Simulation summary

Fe3CoNi8 (P2/m, #10), +1.5% uniaxial strain along [001] / DFT-LDA / density of states N(E) averaged over approximately EF ± 0.4 eV: 0.829 states/eV per atom / spin polarization around the Fermi energy: -58.51 % / largest atomic spin magnetic moment: 3.022 μB
ordered W0.5Mo0.5Te2, 2D sheet, -0.8% biaxial strain in its plane / HSE06@PBE / computed lowest direct band-gap energy E_dir: 1.587 eV
ordered NbGa0.75Al0.25 (Pmmm, #47) / rSCAN / density of states N(E) averaged over approximately EF ± 0.2 eV: 0.449 states/eV per atom
Ba2BiTaO6 (R-3, #148) / DFT-LDA / mean atomic volume: 15 Å^3/atom
face-centered cubic Ag / GGA-PBEsol / transverse wave speed cT in a polycrystalline solid: 1.800 km/s / Debye temperature derived from elastic moduli: 236.6 K [observed: transverse speed of sound = 1610 m/s (298 K), Debye temperature = 215 K (representative value)]
K2MnF4 (I4/mmm, #139) / r²SCAN / computed band gap Eg: 3.0 eV
Hf2Nb2Si3Ge (Pm, #6) / GGA-PBEsol / ⟨d⟩ from the Nb site to its 7 NNs: 2.705 Å
LiICl2 (R-3m, #166) / SCAN / conduction-band effective mass: 1.74 m_0
FePS3 (C2/m, #12) / r²SCAN+rVV10 (remark: not the ground state) / mean atomic volume: 19 Å^3/atom [observed: volume = 19.73 Å³/atom (diffraction)]
α-quartz SiO2, +0.5% biaxial strain in the (0001) plane / DFT-LDA / conduction-band effective mass: 0.50 m_0 [observed: SiO2 (amorphous): electron mass = 0.5 m_e (film, tunnelling effective mass, thermally grown thin oxide, Fowler-Nordheim tunnelling)]
SrTiO3 (P4/mbm) / GGA-PBE / mean atomic volume: 12 Å^3/atom [observed: SrTiO3 (Pm-3m): volume = 11.85 Å³/atom (diffraction)]
Pt3Se4S2 (R3, #146) / MS2 (remark: doubtful) / density of states N(E) averaged over approximately EF ± 0.2 eV: 0.108 states/eV per atom
AgCuAl (P3m1), +2.4% uniaxial strain along [0001] / MS2 / density of states N(E) averaged over approximately EF ± 0.2 eV: 0.303 states/eV per atom / mean magnitude of the group velocity on the Fermi surface: 9.368 10⁵ m/s
K2FeCoSe4 (C2, #5), +2.4% biaxial strain in the (001) plane / GGA-PBEsol / density of states N(E) averaged over approximately EF ± 0.2 eV: 0.490 states/eV per atom / spin polarization around the Fermi energy: 87.40 % / largest atomic spin magnetic moment: 2.700 μB
Ba2Bi (I4/mmm, #139), -1% biaxial strain in the (001) plane / GGA-PBE / lattice strain perpendicular to the (001) planes: 0.461 %
Ag4CTe6O (P-62m) / SevenNet-0 (machine-learned potential) (remark: without LO-TO splitting) / highest phonon wavenumber at q = 0 (without LO–TO splitting): 560 cm-1
RuPd2Ni3Si3 (Amm2, #38), +1.5% biaxial strain in the (001) plane / GGA-PBEsol / a-axis length: 3.670 Å / b: 10.16 Å / c-axis lattice parameter: 5.967 Å / theoretical density: 8.569 g/cm³ / mean nearest-neighbour distance: 2.324 Å / minimum distance from Si to its nearest neighbors: 2.252 Å
BaCdAsF (P4/nmm, #129), +2% uniaxial strain along [001] / r²SCAN / conduction-band effective mass: 0.26 m_0
In2Ge2O7 (Fd-3m), +2.4% uniaxial strain along [111], other dimensions held / GGA-PBE / mean nearest-neighbour distance: 1.984 Å / minimum distance from Ge to its nearest neighbors: 1.909 Å / maximum distance from Ge to its first-shell neighbors: 1.957 Å
ordered Ta0.5Nb0.5C (P-6, #174), +2.4% biaxial strain in the (0001) plane / vdW-DF-cx / density of states N(E) averaged over approximately EF ± 0.4 eV: 0.557 states/eV per atom
Au (Fm-3m) / GGA-PBE / density of states N(E) averaged over approximately EF ± 0.2 eV: 0.294 states/eV per atom / mean magnitude of the group velocity on the Fermi surface: 13.23 10⁵ m/s / Hill-averaged shear modulus GH: 19.24 GPa / Young's modulus E in the Hill approximation: 55.17 GPa / elastic constant C11: 153.5 GPa / elastic constant C12: 131.2 GPa [observed: shear modulus = 27 GPa (approximate value), Young's modulus = 78 GPa (isotropic), C11 = 192.9 GPa (fcc, single crystal, 298 K), C12 = 163.1 GPa (fcc, 300 K)]
Zn5SSe3Te (Imm2, #44) / r²SCAN+rVV10 / conduction-band effective mass: 0.14 m_0
Ir3Pt (Pm-3m, #221) / GGA-PBEsol (remark: doubtful) / mean magnitude of the group velocity on the Fermi surface: 4.637 10⁵ m/s
HfSnO4 (P-4m2, #115) / DFT-LDA / direction-averaged optical dielectric constant: 5.250 / mean long-wavelength refractive index: 2.291 / ne − no: -0.061